Computed values

titanium palladium nitride Ti2PdN (R-3m, No. 166), neutral nitrogen vacancy (VN), 28-atom simulation cell, with respect to the elemental phases by DFT-PBEsol -> defect formation energy 4.57 eV
Sc3Ru2Ir intermetallic (P-3m1, No. 164), (10-10)-oriented surface, film thickness 7.8 Å by vdW-DF -> density of states within about 0.2 eV of the Fermi level 0.676 states/eV per atom
YLiPo2(11-20) surface (R-3m, No. 166), film thickness 13.1 Å by TASK -> ionization potential 4.78 eV
ZrAgPdSn (F-43m) by DFT-HSE06 -> density of states within about 0.4 eV of the Fermi level 0.313 states/eV per atom
Ni3Cu intermetallic (R-3m, No. 166), (11-20)-oriented surface, film thickness 3.7 Å by BEEF-vdW -> net moment 0.51 μB per atom
Zr2Al3 (P4/m), (110) surface, 14.0 Å film by DFT-HSE06 -> calculated band gap 0.00 eV
TaIrZn2 intermetallic (I-4m2, No. 119), neutral antisite iridium on the zinc sublattice (IrZn) (site 2 of 2), 32-atom simulation cell, with respect to the elemental phases by DFT-HSE06 (remark: doubtful: it includes the strain energy of another functional's geometry) -> defect formation energy -0.61 eV
zinc lead selenide ZnPbSe2 (P4/mmm, No. 123) by DFT-HSE06 -> density of states within about 0.4 eV of the Fermi level 0.167 states/eV per atom, shear modulus (Hill average) 28.25 GPa, Young's modulus (Hill average) 72.66 GPa, energy of mixing from PbSe and ZnSe in the Fm-3m structure 174.7 meV/atom, Poisson's ratio (Hill average) 0.286, longitudinal speed of sound in a polycrystal 3.601 km/s
HfCrRuAl (F-43m) by DFT-PBEsol -> shear modulus (Hill average) 99.80 GPa, Young's modulus (Hill average) 252.1 GPa, elastic constant C11 285.0 GPa, elastic constant C12 123.5 GPa, elastic constant C44 115.0 GPa, largest spin moment on one atom 2.822 μB
Au2BrI, Zn substituting for Au in a sheet, 25% Zn by WC (remark: doubtful) -> work function 4.49 eV
Ca2Pd3Au (R-3m), neutral C interstitial, 24-atom cell by DFT-r2SCAN -> density of states within about 0.4 eV of the Fermi level 0.358 states/eV per atom
GeS2 (Fdd2, No. 43), substitutional platinum impurity at the germanium site (PtGe) (site 2 of 2), 1 out of 12 by WC (remark: doubtful: it includes the strain energy of another functional's geometry) -> substitution energy 2.13 eV
Cu2MgSiS2Se2(110) surface (Fmm2, No. 42), film thickness 5.5 Å by DFT-HSE06 -> calculated band gap 2.80 eV
sodium manganese chloride NaMnCl3 (R-3, No. 148), (0001)-oriented surface, film thickness 12.3 Å by DFT (LDA) -> largest spin moment on one atom 4.602 μB
lithium manganese bromide Li2MnBr5 (Cm, No. 8), substitutional titanium impurity at the manganese site (TiMn), 1 out of 4 by RS-DDH (remark: doubtful: the moment doesn't fit the electron count, so bands are partly filled on this k-mesh) -> calculated widest gap near the Fermi level 1.180 eV, calculated gap between filled and empty levels 0.000 eV, net spin moment of the cell 4 μB, largest spin moment on one atom 4.342 μB
strontium molybdenum aluminum oxide Sr4MoAlO8 (Cmmm, No. 65), neutral strontium vacancy (VSr) (site 1 of 2), 28-atom simulation cell, with respect to the elemental phases by BEEF-vdW (remark: doubtful: it includes the strain energy of another functional's geometry) -> defect formation energy 3.79 eV
NiMn6Pd intermetallic (Pmm2, No. 25) by DFT-PBEsol (remark: doubtful) -> net moment 0.05 μB per atom
SrIrZnSn intermetallic (R3m, No. 160), substitutional antimony impurity at the tin site (SbSn), 1 out of 8 by DFT-r2SCAN -> lattice constant a 4.445 Å, lattice constant c 16.93 Å, mean distance from the doped site to its 6 nearest neighbours 2.785 Å, change in volume per atom -0.047 %
vanadium tin telluride V2Sn3Te10 (C2/m, No. 12) by DFT-HSE06 -> net moment 0.18 μB per atom
aluminum bismuth selenide AlBi2Se4 (Pbam, No. 55) by MACE-MPA-0 (machine-learned potential) -> bulk modulus 27 GPa
ScPt3Al2 intermetallic (P63/mmc, No. 194), (10-10)-oriented surface, film thickness 7.4 Å by DFT-PBEsol -> density of states within about 0.2 eV of the Fermi level 0.662 states/eV per atom
Ag3AuSe2 (R32), Cd substituting for Ag, 1 in 12 by DFT-HSE06 -> calculated widest gap near the Fermi level 0.359 eV, calculated gap between filled and empty levels 0.000 eV [experiment: undoped Ag3AuSe2 (I4132): band gap 0.9 eV (powder, diffuse reflectance)]
MoPd6Al intermetallic (P4/mmm, No. 123), neutral aluminum vacancy (VAl), supercell of 32 atoms by DFT-PBEsol -> density of states within about 0.4 eV of the Fermi level 0.660 states/eV per atom, net spin moment of the cell 0.000 μB, largest spin moment on one atom 0.000 μB
H8N2IBr (P4mm, No. 99) by HSE06+D3 -> calculated band gap 4.92 eV